DFT results

## In2AlHTe4 (Cm)
HSE06 results
computed energy band gap: 1.56 eV

## cesium monoantimonide (P2₁2₁2₁, No. 19)
HSE06 results
computed energy band gap: 1.12 eV
experiment: band gap 0.8 eV

## cubic perovskite lanthanum cobaltite
PBE results
computed energy band gap: 0.00 eV
experiment: LaCoO3 (R-3c): band gap 0.3 eV

## cesium hexafluorosilicate (Fm3̄m, No. 225)
HSE06 results
computed energy band gap: 9.32 eV

## HfTaRh4B4 (P1)
r2SCAN results
computed energy band gap: 0.00 eV

## SrCa2WO6 (P-1)
HSE06 results
computed energy band gap: 4.78 eV

## TlYI4 (P21/c)
r2SCAN results
computed energy band gap: 3.19 eV

## Zn7In11Sn7P25 (P1)
HSE06 results
computed energy band gap: 1.48 eV

## K₃PbF₇ (Cm, No. 8)
HSE06 results
computed energy band gap: 4.92 eV

## Cs₂SnBr₂Cl₄ (I4/mmm, No. 139)
HSE06 results
computed energy band gap: 3.15 eV

## Ta₃Rh₂IrSn₃ (Imm2, No. 44)
HSE06 results
computed energy band gap: 1.66 eV

## thallium(III) fluoride (R3̄c, No. 167)
HSE06 results
computed energy band gap: 3.57 eV

## Fe(OH)₃·H₂O (P1, No. 1)
r2SCAN+U+rVV10 results
computed energy band gap: 2.84 eV

## Tl₂Cu₃O₄ (C2/m, No. 12)
HSE06 results
computed energy band gap: 2.01 eV

## V₂MoO₈ (Cmm2, No. 35)
HSE06 results
computed energy band gap: 2.12 eV

## KMnO₂ (Pmc2₁, No. 26)
r2SCAN results
computed energy band gap: 2.21 eV

## BaPbBr₄ (C2/c, No. 15)
HSE06 results
computed energy band gap: 4.23 eV

## AgBiP₂Se₆ (R3̄, No. 148)
HSE06 results
computed energy band gap: 2.18 eV
experiment: band gap 1.4 eV (powder, 295 K, diffuse reflectance)

## ordered Rb₀.₅Na₁.₅PtC₂ (C2, No. 5)
r2SCAN+rVV10 results
computed energy band gap: 0.42 eV

## KAtF4 (I4/mcm)
PBE0 results
computed energy band gap: 4.88 eV

## CsCl-type lead telluride
HSE06 results
computed energy band gap: 0.00 eV
experiment: PbTe (phase not stated): band gap 0.3 eV (298 K, from conductivity slope or optical absorption edge, not stated which)

## BaPb₂F₆ (P6̄2m, No. 189)
HSEsol results
computed energy band gap: 4.31 eV

## MnO (I-4m2)
PBE+U results
computed energy band gap: 0.89 eV
experiment: MnO (Fm-3m): band gap 3.7 eV

## Si2As2H (Pbam)
HSE06 results
computed energy band gap: 2.16 eV

## ordered K₀.₅Li₀.₅MnSi₂O₆ (C2, No. 5)
r2SCAN+U results
computed energy band gap: 1.80 eV

## CsNaZrF₆ (F4̄3m, No. 216)
HSE06 results
computed energy band gap: 9.20 eV

## lead fluoride (P6̄2c, No. 190)
HSE06 results
computed energy band gap: 5.23 eV
experiment: PbF2 (Fm-3m): band gap 5.84 eV (298 K, reflectance)

## RbAgO₂ (Cmcm, No. 63)
HSE06 results
computed energy band gap: 2.75 eV

## ordered Hf₀.₅Ti₀.₅O₂ (I4₁/a, No. 88)
DD-r2SCANH with spin-orbit coupling results
computed energy band gap: 5.45 eV
experiment: Hf0.5Ti0.5O2 (orthorhombic, Pbcn): optical gap 3.42 eV (film, as deposited, indirect allowed transition, XPS Hf:Ti 0.48:0.52, optical absorption)

## ordered VI₀.₅Br₁.₅ (Pc, No. 7)
HSE06 results
computed energy band gap: 3.40 eV

## Ba₃Lu₂O₅Cl₂ (I4/mmm, No. 139)
HSE06 results
computed energy band gap: 5.13 eV

## USc2Rh5B2 (P4/mbm)
r2SCAN results
computed energy band gap: 0.00 eV